DFT results

When Ni2Te (No. 63) (with the lattice vectors of Ni2Se) is calculated with vdW-DF2, the DOS near EF (about ±0.2 eV) is 1.166 states/eV per atom.
When Ti2SiGe3 (C2) is calculated with DFT (PBEsol), the DOS near EF (about ±0.2 eV) is 0.359 states/eV per atom.
We ran HSE06 hybrid DFT on FeIr3Ta4 (No. 139) (with the lattice vectors of Hf4FeIr3) and found that its DOS near EF (about ±0.2 eV) is 0.670 states/eV per atom, its degree of spin polarisation around EF is -4.10 % and its maximum spin magnetic moment on a single atom is 2.741 Bohr magnetons.
When stannous sulfide (No. 38) is calculated with r2SCAN meta-GGA, the DOS near EF (about ±0.2 eV) is 0.042 states/eV per atom.
We ran HSE06 hybrid DFT on ordered Sc3Hf0.5Zr0.5O (No. 8) and found that its DOS near EF (about ±0.2 eV) is 0.700 states/eV per atom.
We ran DFT-LDA on AgCu5Ni2 (No. 25) (uniaxial strain ε = -3% along [100]) and found that its DOS near EF (about ±0.2 eV) is 0.502 states/eV per atom.
When Co3NbNi3Ta (No. 38) is calculated with rMS-RPBEl, the DOS near EF (about ±0.2 eV) is 0.620 states/eV per atom, the degree of spin polarisation around EF is -27.96 % and the maximum spin magnetic moment on a single atom is 0.631 Bohr magnetons.
When AsC2V4Zn (No. 187) (uniaxial strain ε = -1.5% along [11-20]) is calculated with HSE06 hybrid DFT, the DOS near EF (about ±0.2 eV) is 0.369 states/eV per atom, the strain energy is 2.645 meV atom⁻¹ and the σ (uniaxial, tension positive) is -4.902 GPa.
When KNdO2 (No. 166) is calculated with DFT (PBEsol), the DOS near EF (about ±0.2 eV) is 1.113 states/eV per atom, the mean carrier speed at the Fermi energy is 0.871 10⁵ m/s, the degree of spin polarisation around EF is 100 % and the maximum spin magnetic moment on a single atom is 2.840 Bohr magnetons.
We ran r²SCAN+D3(BJ) on Pd3S5Se (No. 146) (-2% isotropic strain within the (0001) plane) and found that its DOS near EF (about ±0.2 eV) is 0.238 states/eV per atom, its strain energy is 7.488 meV atom⁻¹ and its mean in-plane stress (negative in compression) is -3.354 GPa.
We ran r²SCAN+rVV10 on GeV5 (No. 189) (with the lattice vectors of Ti5Ge) and found that its DOS near EF (about ±0.2 eV) is 1.561 states/eV per atom.
When CrRh6Ru2 (No. 12) (+2.4% isotropic strain within the (001) plane) is calculated with r²SCAN+rVV10, the DOS near EF (about ±0.2 eV) is 1.102 states/eV per atom, the strain energy is 26.81 meV atom⁻¹ and the mean in-plane stress (negative in compression) is 12.51 GPa.
We ran r2SCAN meta-GGA on AlNiO6Sc2 (No. 146) and found that its DOS near EF (about ±0.2 eV) is 0.408 states/eV per atom, its degree of spin polarisation around EF is 100 % and its maximum spin magnetic moment on a single atom is 0.979 Bohr magnetons.
When Pb5Pt2 (No. 166) (with the lattice vectors of Pt2Sn5) is calculated with BEEF-vdW, the DOS near EF (about ±0.2 eV) is 0.429 states/eV per atom.
When SeTa2 (No. 129) (-1% isotropic strain within the (001) plane) is calculated with BEEF-vdW, the DOS near EF (about ±0.2 eV) is 0.742 states/eV per atom, the strain energy is 3.869 meV atom⁻¹ and the mean in-plane stress (negative in compression) is -2.989 GPa.
When Ti2Sn (P63/mmc) is calculated with N12, the DOS near EF (about ±0.2 eV) is 0.640 states/eV per atom.
When Pd4RuTa (No. 216) is calculated with DFT (PBEsol), the DOS near EF (about ±0.2 eV) is 0.887 states/eV per atom, the degree of spin polarisation around EF is -4.94 %, the G_VRH is 87.76 GPa, the polycrystalline Young's modulus (Hill) is 233.5 GPa, the c11 is 344.0 GPa and the c12 is 172.6 GPa.
We ran r2SCAN meta-GGA on HfMg2Pb (No. 123) (+4.5% [100]/[001] shear strain) and found that its DOS near EF (about ±0.2 eV) is 0.413 states/eV per atom, its mean carrier speed at the Fermi energy is 6.328 10⁵ m/s, its strain energy is 6.829 meV atom⁻¹ and its τ is 2.224 GPa.
When Li4Pt5 (No. 139) is calculated with r2SCAN meta-GGA, the DOS near EF (about ±0.2 eV) is 0.529 states/eV per atom.
When MnNi5Cu2 (I4/mmm) (at 4 GPa) is calculated with r2SCAN meta-GGA, the DOS near EF (about ±0.2 eV) is 0.532 states/eV per atom, the degree of spin polarisation around EF is -47.13 % and the maximum spin magnetic moment on a single atom is 3.482 Bohr magnetons.
When AlPd2Pt2 (No. 139) (uniaxial strain ε = +1% along [100]) is calculated with r2SCAN meta-GGA, the DOS near EF (about ±0.2 eV) is 0.921 states/eV per atom, the strain energy is 0.638 meV atom⁻¹ and the σ (uniaxial, tension positive) is 1.246 GPa.
We ran WC on AlNi4Ru3 (No. 47) ((001) in-plane biaxial strain of +1.5%, no out-of-plane cell relaxation) and found that its DOS near EF (about ±0.2 eV) is 1.244 states/eV per atom.
When Co2Np (No. 227) (+0.75% isotropic strain within the (001) plane) is calculated with DFT-LDA, the DOS near EF (about ±0.2 eV) is 1.969 states/eV per atom, the degree of spin polarisation around EF is 45.79 % and the maximum spin magnetic moment on a single atom is 1.813 Bohr magnetons. In experiments on unstrained Co2Np (Fd-3m), the ordered moment is 0.5 μB (powder, for Np, 5 K, polarized neutron diffraction at 60 kOe).
When rock-salt hafnium(III) nitride (No. 225) (uniaxial strain ε = -1.2% along [111]) is calculated with TASK, the DOS near EF (about ±0.2 eV) is 0.280 states/eV per atom and the mean carrier speed at the Fermi energy is 11.56 10⁵ m/s.